DFT results

Calculations on Ga7Bi3As2Sb2 (space group R3m) with r2SCAN yield a ΔH_f of -0.2 eV/atom.
With PBEsol+SOC, we obtain for YMnPtP2 (space group I-4m2) a density of states N(E) averaged over approximately E_F ± 0.2 eV of 0.503 states/eV per atom.
Calculations on BaNi2Si (space group P63/mmc) with PBEsol yield an elastic constant C33 of 120.5 GPa, an elastic constant C44 of 12.31 GPa, a Poisson's ratio (Voigt–Reuss–Hill average) of 0.335, a polycrystalline P-wave velocity of 4.429 km s⁻¹, an aggregate shear-wave velocity V_S of 2.207 km s⁻¹ and a θ_D^el of 275.4 K.
With PBEsol+D3(BJ), we obtain for C8H6N2O2S4 (space group P-1) (at 0.5 GPa) a calculated bandgap of 1.2 eV.
Calculations on La2Cu4P3 (space group I-4m2) (on the lattice of La2Pd4P3) with HISS+SOC yield a calculated bandgap of 0.0 eV.
Calculations on PdPtSe2O6 (space group P-1) (-2% uniaxial strain along [001]) with LDA yield a calculated minimum vertical band gap of 1.116 eV.
With LAK, we obtain for Mg2Pb3S3Se2 (space group Imm2) (+2% biaxial strain in the (001) plane) a CBM effective mass of 0.31 m_e.
Calculations on Li2HPSe4 (space group P1) with GW (G₀W₀@r2SCAN) yield a calculated bandgap of 3.3 eV.
Calculations on C10H8N6 (space group P21/c) with r2SCAN+D3(BJ) yield an average volume per atom of 10 Å³/atom. Experimentally, it has a volume of 10.30 Å³/atom (288 K, diffraction).
With PBEsol, we obtain for BaRu2GeP (space group I4mm) an average volume per atom of 20 Å³/atom.
Calculations on MgCdAgInS4 (space group Cm) (+5.4% shear strain between [001] and [010]) with WC yield an E_strained − E_unstrained of 3.368 meV atom⁻¹ and a σ_shear of 0.837 GPa.
Calculations on Pd3Au2Ga2 (space group C2/m) (-2% uniaxial strain along [001]) with PBEsol (remark: doubtful: the cells may differ in a second way, such as a distortion that only some of them made, so their differences needn't come from the stated change) yield an average volume per atom of 16 Å³/atom.
With r2SCAN, we obtain for MoRu5Si4 (space group P4/mmm) (remark: without LO-TO splitting) a highest Γ-point phonon frequency of 467 1/cm.
Calculations on SbB7P6As2 (space group P3m1) with r2SCAN yield a ρ of 4.037 g/cm^3, an average distance from each atom to its closest neighbor of 2.019 angstrom, a unit-cell parameter a of 3.208 angstrom, a unit-cell parameter c of 24.60 angstrom and an average distance from the Sb site to its 4 nearest neighbors of 3.072 angstrom.
Calculations on Rb2NbBr2I4 (space group I4/mmm) with TASK (remark: doubtful: a missing or small moment may come from starting with too little spin, or none) yield a density of states N(E) averaged over approximately E_F ± 0.2 eV of 0.616 states/eV per atom.
With PBEsol, we obtain for ZnPd2In (space group Fm-3m) a density of states N(E) averaged over approximately E_F ± 0.2 eV of 0.368 states/eV per atom, a mean Fermi speed of 9.653 10⁵ m/s, a VRH shear modulus G of 22.26 GPa, a polycrystalline Young's modulus (Hill) of 63.66 GPa, an elastic constant C11 of 154.9 GPa and an elastic constant C12 of 149.9 GPa.
With PBEsol, we obtain for WRuCu (space group I4mm) (+2% biaxial strain in the (110) plane, other dimensions held) a density of states N(E) averaged over approximately E_F ± 0.2 eV of 0.980 states/eV per atom, a mean Fermi speed of 2.048 10⁵ m/s, an E_strained − E_unstrained of 20.08 meV atom⁻¹ and an average in-plane normal stress (+ tensile, − compressive) of 11.37 GPa.
Calculations on SrCa2Sn4 (space group Immm) with MACE-MPA-0 (machine-learned potential) yield a ΔH_f of -0.6 eV/atom.
Calculations on Ta3TiRh4Cu16 (space group P-43m) (at 8 GPa) with PBEsol yield an average volume per atom of 12 Å³/atom.
Calculations on PbSn2Se3 (space group Immm) (+1.5% biaxial strain in the (001) plane) with optPBE-vdW yield an E_strained − E_unstrained of 3.170 meV atom⁻¹ and an average in-plane normal stress (+ tensile, − compressive) of 1.191 GPa.
With r2SCAN, we obtain for Mg2CdZnTe4 (space group I-42m) (-2% biaxial strain in the (001) plane) a CBM effective mass of 0.16 m_e.
Calculations on Ni2SbPO8 (space group Imm2) with r2SCAN+rVV10 yield a calculated bandgap of 0.0 eV.
With PBEsol, we obtain for Ru2Co3PtAl2 (space group Pmmm) (remark: doubtful: it relaxed to a cell whose proportions differ from the given one's by over 8%) an average volume per atom of 12 Å³/atom.
With rev-vdW-DF2, we obtain for VSSe (space group Cm) a density of states N(E) averaged over approximately E_F ± 0.2 eV of 0.571 states/eV per atom, a DOS spin polarization near E_F of -35.98 % and a max. atomic spin moment m_s of 0.766 μB.
With PBEsol, we obtain for Al4B3As7 (space group R3m) a ΔH_f of 0.0 eV/atom.
Calculations on NiBi2O6 (space group P42/mnm) (spins ferromagnetic) with WC (remark: doubtful: it includes the strain energy of another functional's geometry) yield a ΔH_f of -0.8 eV/atom.
Calculations on CoPt2PdSi4 (space group Pm) with PBEsol yield a density of states N(E) averaged over approximately E_F ± 0.2 eV of 0.266 states/eV per atom.
With LDA, we obtain for Lu5Se4P (space group I4/mmm) a density of states N(E) averaged over approximately E_F ± 0.2 eV of 0.373 states/eV per atom.
With PET-OMAD-S (machine-learned potential), we obtain for AlAg5Zn2 (space group I4/mmm) a ΔH_f of -0.1 eV/atom.
With HSE06, we obtain for La4Au3Li (space group Pmm2) an average volume per atom of 28 Å³/atom.
With r2SCAN+D3(BJ), we obtain for InGa2Al3As6 (space group P3m1) (+1.6% uniaxial strain along [11-20], other dimensions held) a hole eff. mass (directional harmonic avg.) of 0.259 m_e.
With rev-vdW-DF2, we obtain for C2H3CuClN (space group P21/m) an optical absorption threshold at 10 per micron of 3.478 eV, a spectral reflectance at 589 nm of 11.55 %, a real refractive index (589 nm) of 2.030, an optical extinction coefficient at a wavelength of 589 nm of 0.000, a real refractive index (193 nm) of 2.137 and an optical extinction coefficient at a wavelength of 193 nm of 0.444.